{"formula": "Fe9CoPt2", "sg": "C2/m", "case": "+4.5% biaxial strain in the (001) plane", "xc": "DFT-PBEsol", "a [Å]": 8.553, "cell length b [Å]": 6.024, "lattice constant c [Å]": 6.289, "theoretical density [g/cm3]": 10.39, "average nearest-neighbour interatomic distance [Å]": 2.443, "shortest Fe–neighbor distance in the first coordination shell [Å]": 2.388}
{"formula": "hexagonal FeGe", "sg": "P6/mmm", "case": "-1.5% uniaxial strain along [0001]", "xc": "DFT-r2SCAN", "a [Å]": 4.998, "lattice constant c [Å]": 4.050, "theoretical density [g/cm3]": 7.304, "average nearest-neighbour interatomic distance [Å]": 2.489, "shortest Fe–neighbor distance in the first coordination shell [Å]": 2.486, "maximum distance from Fe to its first-shell neighbors [Å]": 2.499, "measured": "FeGe (hexagonal B35 (CoSn-type) kagome, undistorted 1x1x1, P6/mmm): a = 4.995, c = 4.053 Å (single crystal, 300 K, single-crystal X-ray diffraction)"}
{"formula": "AsOFCl2", "sg": "P21/c", "case": "at 1 GPa", "xc": "r2SCAN+D3(BJ)", "a [Å]": 9.229, "cell length b [Å]": 5.565, "lattice constant c [Å]": 9.046, "theoretical density [g/cm3]": 2.905, "average nearest-neighbour interatomic distance [Å]": 1.828, "shortest O–neighbor distance in the first coordination shell [Å]": 1.619}
{"formula": "C34H30N4S2", "sg": "P-1", "case": "at 4 GPa", "xc": "r2SCAN+D3(BJ)", "a [Å]": 4.042, "cell length b [Å]": 8.727, "lattice constant c [Å]": 16.36, "theoretical density [g/cm3]": 1.667, "average nearest-neighbour interatomic distance [Å]": 1.172, "shortest H–neighbor distance in the first coordination shell [Å]": 1.076}
{"formula": "CI3F", "sg": "Pnma", "xc": "r2SCAN+D3(BJ)", "a [Å]": 8.854, "cell length b [Å]": 10.55, "lattice constant c [Å]": 6.849, "theoretical density [g/cm3]": 4.273, "average nearest-neighbour interatomic distance [Å]": 1.843, "shortest C–neighbor distance in the first coordination shell [Å]": 1.348}
{"formula": "Lu2NBi", "sg": "P4/nmm", "case": "pressurized to 2 GPa", "xc": "DFT-r2SCAN", "a [Å]": 4.405, "lattice constant c [Å]": 8.771, "theoretical density [g/cm3]": 11.18, "average nearest-neighbour interatomic distance [Å]": 2.429, "shortest N–neighbor distance in the first coordination shell [Å]": 2.152, "maximum distance from N to its first-shell neighbors [Å]": 2.295}
{"formula": "Au6In5Bi", "sg": "R32", "xc": "DFT-r2SCAN", "a [Å]": 7.545, "lattice constant c [Å]": 16.73, "theoretical density [g/cm3]": 11.87, "average nearest-neighbour interatomic distance [Å]": 2.804, "shortest Bi–neighbor distance in the first coordination shell [Å]": 2.977, "maximum distance from Bi to its first-shell neighbors [Å]": 2.977}
{"formula": "PdNi3GeSi3", "sg": "R3", "xc": "DFT-r2SCAN", "a [Å]": 6.458, "lattice constant c [Å]": 8.205, "theoretical density [g/cm3]": 7.385, "average nearest-neighbour interatomic distance [Å]": 2.383, "shortest Pd–neighbor distance in the first coordination shell [Å]": 2.482, "maximum distance from Pd to its first-shell neighbors [Å]": 2.884}
{"formula": "KAuCl4", "sg": "P21/c", "xc": "DFT-r2SCAN", "a [Å]": 8.735, "cell length b [Å]": 6.394, "lattice constant c [Å]": 12.23, "theoretical density [g/cm3]": 3.697, "average nearest-neighbour interatomic distance [Å]": 2.448, "lattice angle β of the conventional cell [°]": 96.20, "measured": "a = 8.619, b = 6.35, c = 12.169 Å (178 K, X-ray diffraction, on the paper's own axes), density = 3.75 g/cm³ (monoclinic)"}
{"formula": "TaNO", "sg": "C2/m", "xc": "DFT-HSE06", "a [Å]": 13.04, "cell length b [Å]": 3.854, "lattice constant c [Å]": 6.706, "theoretical density [g/cm3]": 8.723, "average nearest-neighbour interatomic distance [Å]": 1.942, "lattice angle β of the conventional cell [°]": 107.6, "measured": "a = 12.931, b = 3.874, c = 6.698 Å (powder X-ray diffraction, on the paper's own axes)"}
{"formula": "NbRu4Al3", "sg": "P4/mmm", "xc": "DFT-r2SCAN", "a [Å]": 4.285, "lattice constant c [Å]": 6.057, "theoretical density [g/cm3]": 8.631, "average nearest-neighbour interatomic distance [Å]": 2.613}
{"formula": "BaSrCrSnO6", "sg": "F-43m", "xc": "DFT-r2SCAN", "a [Å]": 7.983, "theoretical density [g/cm3]": 6.419, "average nearest-neighbour interatomic distance [Å]": 2.126, "shortest Sn–neighbor distance in the first coordination shell [Å]": 2.055, "maximum distance from Sn to its first-shell neighbors [Å]": 2.055}